[GGA-PBE] orthorhombic GeO2 (C2221) (remark: doubtful): direction-averaged hole mass mh (harmonic mean) = 4.341 m_e
[rSCAN] tetragonal NiCoRu2 (P4/mmm): enthalpy of formation = 0.25 eV/atom
[GLLB-SC] rock-salt MgS, (001) in-plane biaxial strain of +1%: electron effective mass = 0.40 m_e
[GGA-PBE] tetragonal TaTiGaO6 (P42nm): enthalpy of formation = -2.61 eV/atom
[GGA-PBE] tetragonal ordered TlBr0.5I0.5 (P4/mmm) (remark: without LO-TO splitting): highest phonon wavenumber at q = 0 (without LO–TO splitting) = 85 cm^-1
[MACE-MPA-0 (machine-learned potential)] rhodochrosite (MnCO3), (10-10) in-plane biaxial strain of -1%: mean atomic volume = 10.9 Å^3/atom [experimental value: unstrained MnCO3 (R-3c): volume 10.29 Å³/atom (295 K, diffraction)]
[PBE0] orthorhombic VNbTa2O10 (Amm2): calculated band gap = 4.06 eV
[GGA-PBE] cubic Cu3MgO4 (P-43m), at a pressure of 4 GPa: mean atomic volume = 11.5 Å^3/atom